DFT results

Formula, Symmetry, System, Method, Remark, Result, lab value
Ti3In, "Cmcm, no. 63", -, PET-OMat-S (machine-learned potential), -, atomic volume 18 Å3/atom, -
Sc6S2Se2Te5, "C2/m, no. 12", under 1 GPa, LDA, -, "calculated direct gap Eg,dir 0.623 eV", -
Ca3WO6, Fm-3m, at 3 GPa, HSE03, -, "calculated direct gap Eg,dir 4.021 eV", -
C6H10F6N2Si, "P2/c, no. 13", under 2 GPa, DD-r2SCANH, -, calculated Eg 7.4 eV, -
GaN, "P6_3/mmc, no. 194", -, GW (G0W0@PBE), -, "calculated direct gap Eg,dir 2.862 eV", "GaN (hexagonal, P63mc): band gap = 3.5 eV (0 K)"
Fe3Si, "Fm-3m, no. 225", -3% [111] uniaxial strain, PBEsol, -, atomic volume 10 Å3/atom, unstrained Fe3Si (Fm-3m): volume = 11.24 Å³/atom (diffraction)
CsRb2ReO4, "I-42m, no. 121", -, LDA, doubtful: it includes the strain energy of another functional's geometry, enthalpy of formation -1.9 eV per atom, -
Ba2MgF6, "I4/mmm, no. 139", -, r2SCAN, -, enthalpy of formation -4.1 eV per atom, -
TiTaFeCo, "F-43m, no. 216", -, r2SCAN, -, total magnetic moment per atom 0.5 μ_B/atom, -
Hf2AuNiCu2In2, "P-4m2, no. 115", -, r2SCAN+rVV10, -, atomic volume 16 Å3/atom, -
PbHgSe2, "P3m1, no. 156", -, r2SCAN, -, electron effective mass 0.15 m_e, -
Al2Ti2O7, C2/c, -, TPSS, doubtful, hole conductivity effective mass (directional harmonic mean) 2.782 m_e, -